Calculated properties

Within r²SCAN with HSE06 band edges, N_O in orthorhombic La2Zn2O5 (Pnma) (site 4c at 0.4 0.25 0.88, in the growth that favours it most) (remark: further charges may be stable) is found to have a formation energy with Fermi level in mid gap of 1.60 eV.

monoclinic Ti4PtIn (C2/m) was studied in r2SCAN meta-GGA, where its field gradient Vzz (Pt) equals -17.4 ×10²¹ V/m² and its field gradient's asymmetry (Pt) equals 0.69.

Within r²SCAN with spin–orbit coupling, orthorhombic Ni13Pt3 (Amm2) is found to have a magnetic anisotropy constant of 0.58 MJ/m³, a magnetic anisotropy energy of 0.051 meV per magnetic atom, a magnetic anisotropy field of 2.1 T, a magnetic hardness parameter of 1.22 and a bound on the energy product of 97 kJ/m³.

Within r2SCAN meta-GGA, Ni5GeSe2 (I4/mmm) is found to have a mean field temperature of 133 K and a Curie Weiss temperature of 89 K.

Within r2SCAN meta-GGA, Ba12MgAu6 (Im-3) is found to have a field gradient Vzz (Mg) of 0.17 ×10²¹ V/m² and a field gradient's asymmetry (Mg) of 0.17.

Within r²SCAN with spin–orbit coupling, orthorhombic BaYCuSeS2 (Cmcm) is found to have a undoped carriers of each sign (600 K) of 1.7e+14 per cm³.

Within r2SCAN meta-GGA, orthorhombic Ba2AgAu (Pmc21) is found to have a field gradient Vzz (Au) of 13.5 ×10²¹ V/m², a field gradient's asymmetry (Au) of 0.60, a quadrupole coupling size (Au) of 179 MHz and a highest NQR line (Au) of 94.9 MHz.

monoclinic KV(SO4)2 (C2/m) (at 300 K) was studied in r²SCAN+U, where its four phonon percent of heat carrying phonons scattering equals 14 and its tunnelling percent of conductivity equals 15.

HfCo2Au (P4/mmm) was studied in r²SCAN with spin–orbit coupling, where its magnetic anisotropy constant equals -1.20 MJ/m³ and its magnetic anisotropy energy equals -0.21 meV per magnetic atom.

orthorhombic ScB2C2 (Pbam) was studied in r²SCAN with spin–orbit coupling (remark: The undoped crystal's own electrons and holes change the coefficient by 10 μV/K or more up to 10²¹ per cm³ at 300 K, up to 10²¹ at 600 K and up to 10²¹ at 900 K, and the second set's often at heavier doping and lower temperature too. Those values, of which some even have their sign reversed, hang on the overlap, and on giving electrons and holes the same relaxation time. r2SCAN can close a real gap), where its undoped Seebeck coefficient (a, 600 K) equals 0 μV/K, its undoped Seebeck coefficient (a, 900 K) equals 1 μV/K and its undoped Seebeck coefficient (b, 900 K) equals -6 μV/K.

The Mössbauer hyperfine parameters of 197Au in rhombohedral SrAu2Ga (R-3m) was studied in r2SCAN meta-GGA, where its quadrupole splitting (Au) equals 2.40 mm/s, its field gradient Vzz (Au) equals 22.6 ×10²¹ V/m² and its field gradient's asymmetry (Au) equals 0.00.

Within r²SCAN+rVV10, monoclinic C10H8Cl2HgN2S2 (C2/c) is found to have a quadrupole coupling size (Hg) of 299 MHz and a highest NQR line (Hg) of 151 MHz.

Ba on Pd's site in BaPdTeO6 (P312) (in equilibrium with the phases into which the crystal would decompose) was studied in r²SCAN with HSE06 band edges (remark: further charges may be stable), where its formation energy with Fermi level in mid gap equals 4.87 eV.

tetragonal CaPtAl2Si (I4mm) was studied in r2SCAN meta-GGA, where its field gradient Vzz (Pt) equals -22.6 ×10²¹ V/m² and its field gradient's asymmetry (Pt) equals 0.00.

Within r2SCAN meta-GGA, tetragonal Cd3BeS4 (I-42m) is found to have a mean linear thermal expansion (200 K) of 4.8 ppm/K, a mean linear thermal expansion (300 K) of 6.2 ppm/K, a mean linear thermal expansion (400 K) of 6.8 ppm/K, a mean linear thermal expansion (500 K) of 7.1 ppm/K, a mean linear thermal expansion (700 K) of 7.4 ppm/K and a mean linear thermal expansion (1000 K) of 7.6 ppm/K.

Within r2SCAN meta-GGA, Sr5Ge2As (I4/mcm) is found to have an energy above hull of 23 meV/atom and a cohesive energy of 3.30 eV/atom.

Within r²SCAN with spin–orbit coupling, monoclinic Co2Pd3Pt (C2/m) is found to have a magnetic anisotropy constant of 3.72 MJ/m³ and a magnetic anisotropy energy of 0.97 meV per magnetic atom.

Ag2AlBSe4 (I-4) was studied in r2SCAN meta-GGA, where its rms displacement along one axis at 0 K (Ag) equals 0.054 Å, its rms displacement along one axis at 0 K (Al) equals 0.052 Å, its rms displacement along one axis at 0 K (B) equals 0.061 Å and its rms displacement along one axis at 0 K (Se) equals 0.043 Å.

Within r2SCAN meta-GGA, monoclinic Ba5CaGa4 (C2/m) is found to have a mean Bader basin volume (Ba) of 42.9 Å³, a mean Bader basin volume (Ca) of 17.5 Å³ and a mean Bader basin volume (Ga) of 40.4 Å³.

Within r²SCAN with spin–orbit coupling, Sc3FeAl3Si2 (P-62m) is found to have a magnetic anisotropy constant of 0.15 MJ/m³ and a magnetic anisotropy energy of 0.14 meV per magnetic atom.

Sc4NiRh2Au (R-3m) was studied in r2SCAN meta-GGA, where its field gradient Vzz (Au) equals -2.15 ×10²¹ V/m², its field gradient's asymmetry (Au) equals 0.00, its quadrupole coupling size (Au) equals 28.4 MHz and its highest NQR line (Au) equals 14.2 MHz.

tetragonal CrMnFeGe (I-4m2) was studied in r2SCAN meta-GGA, where its field gradient Vzz (Cr) equals -0.28 ×10²¹ V/m², its field gradient's asymmetry (Cr) equals 0.00, its quadrupole coupling size (Cr) equals 1.03 MHz, its highest NQR line (Cr) equals 0.513 MHz, its field gradient Vzz (Mn) equals 2.12 ×10²¹ V/m² and its field gradient's asymmetry (Mn) equals 0.00.

Experiment gives BaCu2SnSe4 (Ama2) a band gap of 1.72 eV (orthorhombic) and a band gap of 1.72 eV (powder). BaCu2SnSe4 (Ama2) was studied in GW (G₀W₀@r²SCAN), where its calculated least direct gap equals 1.56 eV, its quasiparticle weight at valence top equals 0.69, its quasiparticle weight at conduction bottom equals 0.76, its calculated band gap with spin-orbit coupling equals 1.53 eV and its calculated least direct gap with spin-orbit coupling equals 1.53 eV.

Within r2SCAN meta-GGA, tetragonal Ca2PtAu3Al4 (P-4m2) is found to have a field gradient Vzz (Pt) of 5.56 ×10²¹ V/m² and a field gradient's asymmetry (Pt) of 0.00.